Simulation summary

Compound	Space group	System	observed	Method	Remark	Result
cuprite (Cu₂O)	-	+2.4% (001) biaxial strain, out-of-plane dimension fixed	unstrained Cu2O (cuprite, Pn-3m): highest zone-centre phonon = 605 cm⁻¹ (single crystal, infrared reflectance with Kramers-Kronig transformation)	RPBE	without LO-TO splitting	maximum zone-center phonon frequency (no LO-TO splitting) 536 cm-1
cementite-type Co₃C	-	-	-	r²SCAN	-	net magnetic moment μ 0.97 μB per atom
tetragonal Sr₂TiSnO₆	P4/mmm	-	-	GGA-PBE	-	V/N 13.2 Å³/atom
hexagonal CrP	P6₃/mmc	-	-	GGA-PBEsol	-	density of states N(E) averaged over approximately E_F ± 0.2 eV 0.844 states/eV per atom; ⟨v_F⟩ 2.054 10⁵ m/s; spin polarization around the Fermi energy 42.41 %; largest local spin magnetic moment μ_spin 1.130 Bohr magnetons; ΔE relative to Pnma 578.1 meV/atom
cubic Laves phase LuAl2	Fd-3m	-	-	LDA	-	density of states N(E) averaged over approximately E_F ± 0.2 eV 0.599 states/eV per atom
β-Si₃N₄	-	+1% isotropic strain within the (101̄0) plane	unstrained Si3N4 (Fd-3m): band gap = 4.85 eV (powder, soft X-ray emission and absorption)	GFN1-xTB (tight binding)	-	theoretical smallest direct gap 5.206 eV
monoclinic Au₃Pd₃Sn₂	Pm	-	-	TPSS	-	N(E_F) 0.410 states/eV per atom
BiSbS₃	-	two-dimensional structure	-	GGA-PBE	-	electron affinity χ 5.04 eV